B19 TiPt (Pmma) by r²SCAN+rVV10 -> volume per atom 15.3 A^3/atom [observed: TiPt (Pm-3m): volume 16.26 Å³/atom (diffraction)]
orthorhombic CSc2 (Pnnm) by DFT (PBEsol) (remark: doubtful) -> electron-phonon interaction constant lambda 0.531, electron MFP at 300 K 1.937 nm